Computed values

Ru2Ni6Si3Ge (Pm), (100)-plane biaxial strain: +1%, cell clamped out of plane by r2SCAN meta-GGA => density of states within about 0.4 eV of the Fermi level 0.599 states/eV per atom, energy relative to the unstrained cell 3.663 meV/atom, mean in-plane stress, positive in tension 4.925 GPa
C4H12Br4FeAs (F-43m), under 1 GPa by HSE06+D3 => hole mass (harmonic mean over directions) 1.012 m_e, largest spin moment on one atom 3.939 μB
La2AgGa (Fm-3m) by r2SCAN+rVV10 => density of states within about 0.2 eV of the Fermi level 0.898 states/eV per atom, mean Fermi velocity 2.576 10⁵ m/s
chromium gallium carbide MAX phase (P6_3/mmc) by optB88-vdW (remark: doubtful: it includes the strain energy of another functional's geometry) => formation energy -0.14 eV/atom
NaInSbH (P6_3mc) by DFT (PBEsol) => volume 24.2 Å³/atom
Ba3GeO (Pnma) by DFT (PBEsol) (remark: doubtful: the gap is so narrow that the bands may be inverted) => hole mass (harmonic mean over directions) 0.297 m_e
Ge2Se3 (R-3) by HSE06 hybrid DFT => density of states within about 0.2 eV of the Fermi level 0.454 states/eV per atom
CB4Cl6O (R3m) by HSE06+D3 => lattice constant a 11.22 Å, lattice constant c 7.609 Å, density 1.705 g/cm³, mean distance to the nearest neighbour 1.613 Å, shortest distance from Cl to its first shell of neighbours 1.740 Å, longest distance from Cl to its first shell of neighbours 1.749 Å [observed: a = 11.15, c = 7.586 Å (292 K, diffraction)]
Ti2Sn (P63/mmc) by PBEsol+DMFT => largest lasting moment of a d shell in the paramagnet 0.233 μB, largest instantaneous moment of a d shell 1.693 μB, mass enhancement of the quasiparticles 1.267
Cu2AsCl (P3m1), at 4.5 GPa by DFT (PBEsol) => volume 15.7 Å³/atom
Cu2ZnSiSe4 (Pmn21), +2% biaxial strain in the (010) plane by GLLB-SC => calculated band gap 1.46 eV [observed: unstrained Cu2ZnSiSe4 (wurtz-stannite, Pmn21): band gap = 2.2 eV (300 K, indirect)]
CuZnHgBSe4 (I-4), -1% axial strain in the [100] direction by r2SCAN meta-GGA => electron effective mass 0.09 m_e
NaMnAsO4 (I-4) by SevenNet-0 (machine-learned potential) (remark: without LO-TO splitting) => highest zone-center phonon 773 cm-1
Ti2W2Co2NiPt (Cmmm) by N12-SX => density of states within about 0.2 eV of the Fermi level 0.573 states/eV per atom
Ta5Ti3 (Im-3m), constrained to the Ta5W3 lattice by PET-OMat-S (machine-learned potential) => lowest optical phonon at the zone centre (negative if imaginary) -46.58 cm⁻¹
Cs2UO2Cl4 (caesium uranyl chloride) (C2/m), (001) biaxial strain, ε = +1.5% by r2SCAN+D4 => energy relative to the unstrained cell 0.973 meV/atom, mean in-plane stress, positive in tension 0.344 GPa
Ba2IrCoCd4 (Amm2) by SevenNet-l3i5 (machine-learned potential) => bulk modulus 32 GPa
Al7As4Sb3 (R3), +1.6% axial strain in the [0001] direction by DFT (PBEsol) => hole mass (harmonic mean over directions) 0.207 m_e, energy relative to the unstrained cell 2.130 meV/atom, uniaxial stress, positive in tension 1.712 GPa
Ni2Cu4Al9 (P-3m1) by DFT (PBEsol) => formation energy -0.35 eV/atom
Zr4InBi (Cmmm) by DFT (PBEsol) => calculated band gap 0.00 eV
KLaCl4 (P4/mmm) by HSE06 hybrid DFT => volume 29.5 Å³/atom
HfSi3C4 (P-43m), ordered Imm2 structure with 50% unlike-atom pairs by M06-HF => onset of strong absorption (10 per μm) 8.283 eV, reflectance at 589 nm 15.61 %, refractive index at 589 nm 2.306, extinction coefficient at 589 nm 0.000, refractive index at 193 nm 2.671, extinction coefficient at 193 nm 0.000
WTe2 (tungsten(IV) telluride) (P-6m2), (0001) biaxial strain, ε = -0.5% by rev-vdW-DF2 (remark: doubtful) => hole mass (harmonic mean over directions) 0.648 m_e
Ca5Ga4Sn (P4/mmm) by r2SCAN-L => density of states within about 0.2 eV of the Fermi level 0.415 states/eV per atom